First-principles data

Cd3Zn4Se7 in R3m (+2% (0001) biaxial strain) was studied in MACE-MPA-0+D3(BJ) (machine-learned potential), where its mean atomic volume equals 25.9 Å^3/atom.
Within LDA, Zr3N4 in R-3m is found to have a ΔHf of -2.15 eV/atom.
Within r²SCAN, GaVO4 in I-4 is found to have a lowest zone-centre optic mode frequency (negative when imaginary) of 85.55 1/cm.
PdPtNi2GeSi in P4mm (uniaxial strain ∥ [110]: -0.8%) was studied in r²SCAN (remark: without LO-TO splitting), where its highest phonon wavenumber at q = 0 (without LO–TO splitting) equals 415 1/cm.
Within PBEsol, SrAg3Ga in I4mm is found to have a DOS near EF (about ±0.2 eV) of 0.467 states/eV per atom, a G_Hill of 10.06 GPa, an E_Hill of 28.71 GPa, a single-crystal elastic constant C11 of 95.84 GPa, a single-crystal elastic constant C12 of 35.56 GPa and a single-crystal elastic constant C13 of 64.17 GPa.
AgAlO2 in P63/mmc (+1.5% biaxial strain in the (11-20) plane) was studied in GAM, where its mean atomic volume equals 12.0 Å^3/atom. As measured, unstrained AgAlO2 (P63/mmc) has a volume of 11.09 Å³/atom (diffraction).
Within r²SCAN, TaV in P4/nmm (periodic 4/4 multilayer) is found to have a density ρ of 12.21 g/cm³, a nearest-neighbor distance averaged over all atoms of 2.706 Å, a cell length a of 3.177 Å, a cell length c of 12.50 Å, an average bond length from Ta to its 8 closest atoms of 2.821 Å and an average bond length from V to its 8 closest atoms of 2.659 Å.
Within PET-MAD-S 1.6 (machine-learned potential), K4PdPtH4 in Cmmm is found to have a lowest zone-centre optic mode frequency (negative when imaginary) of 44.59 1/cm.